Calculated properties

RbCuZrS3 (space group Cmcm) by r²SCAN => volume 22.7 A^3/atom
gamma-Sn3N4 by vdW-DF-cx => unit-cell parameter a 9.056 angstrom [observed: a = 9.033 Å (powder X-ray diffraction)]
magnesite (MgCO3) by rVV10 => calculated smallest valence-to-conduction band separation at the same k-point 5.53 eV
kyawthuite (BiSbO4) by B3LYP => volume 13.9 A^3/atom [observed: volume = 12.86 Å³/atom (293 K, diffraction)]
Bi2Cs3Br9 perovskite by r²SCAN+rVV10, corrected for spin-orbit coupling => calculated smallest valence-to-conduction band separation at the same k-point 2.07 eV [observed: band gap = 2.54 eV (undoped)]
CuPbAsS3 (space group Pmn21, No. 31) by GGA-PBE => electronic part of the relative permittivity (εel) 9.22
CdI2-type CoBr2 by PBE0 => unit-cell parameter a 3.770 angstrom, c lattice constant 6.962 angstrom [observed: a = 3.728 Å (CdI2 type)]
B6O (space group R-3m) by revPBE => bulk modulus B 221 GPa [observed: bulk modulus = 243 GPa (polycrystal, 99% dense, pulse-echo ultrasound)]
hcp Tc (space group P63/mmc) by r²SCAN => volume 14.2 A^3/atom [observed: volume = 14.30 Å³/atom (diffraction)]
alpha-SrSiO3 (space group C2/c, No. 15) by RPBE => unit-cell parameter a 12.660 angstrom, b-axis lattice constant 7.336 angstrom, c lattice constant 11.096 angstrom, β 111.75 deg [observed: a = 12.305, b = 7.129, c = 10.861 Å (single crystal, single-crystal diffraction, on the paper's own axes)]
Cs2CdSn3Se8 (cesium cadmium tin selenide) (space group P212121, No. 19) by revPBE+D3 => unit-cell parameter a 7.932 angstrom, b-axis lattice constant 12.509 angstrom, c lattice constant 18.484 angstrom [observed: a = 7.934, b = 12.734, c = 18.539 Å (293 K, diffraction, on the paper's own axes)]
WB4 (tungsten boride) (space group P63/mmc, No. 194) by revPBE+D3 => C33 1032 GPa, C44 180 GPa, C66 230 GPa
Cs2ZnGe3S8 (space group P21/c) by BEEF-vdW (remark: it relaxed far from the starting structure) => formation energy from the elements -0.77 eV per atom
Zn3As2 (zinc arsenide) (space group P42/nmc, No. 137), on the r2SCAN structure by HISS => calculated band gap Eg 0.88 eV [observed: Zn3As2 (α): band gap = 0.93 eV (298 K)]
IrO2 (space group P42/mnm) by vdW-DF3-opt2 => volume 10.7 A^3/atom [observed: volume = 10.68 Å³/atom (diffraction)]
ZrCl3 (zirconium chloride) (space group P63/mcm, No. 193) by LDA => volume 24.5 A^3/atom [observed: ZrCl3 (C2/m): volume = 40.84 Å³/atom (diffraction)]
FeBr2 (iron bromide) (space group P-3m1, No. 164) by r²SCAN, with HSE06's ε∞ => static dielectric constant κ 10.5
cubic perovskite CoKF3 by AM05 (remark: without LO-TO splitting) => highest optical phonon frequency at Γ 409 cm^-1 [observed: highest zone-centre phonon = 423 cm⁻¹ (at room temperature, by infrared reflectivity, on a single crystal)]
antifluorite Mg2Ge by r²SCAN+D3 => formation energy from the elements -0.36 eV per atom [observed: formation enthalpy = -0.3979 eV/atom (298 K)]
Heusler Pd2LiGe (space group Fm-3m, No. 225) by rVV10 => volume 14.4 A^3/atom
CoCO3 (space group R-3c, No. 167) by rev-vdW-DF2, Reuss's bound, as under hydrostatic pressure => bulk modulus B 123 GPa [observed: bulk modulus = 125 GPa]
Bi3TeO9B (space group P63, No. 173) by r²SCAN+D4 => formation energy from the elements -1.60 eV per atom
tetragonal WSi2 by GGA-PBEsol => formation energy from the elements -0.45 eV per atom [observed: formation enthalpy = -22.168 kcal/mol (298 K)]
AgPdI3O9 (space group P-1, No. 2) by optB88-vdW => formation energy from the elements -0.40 eV per atom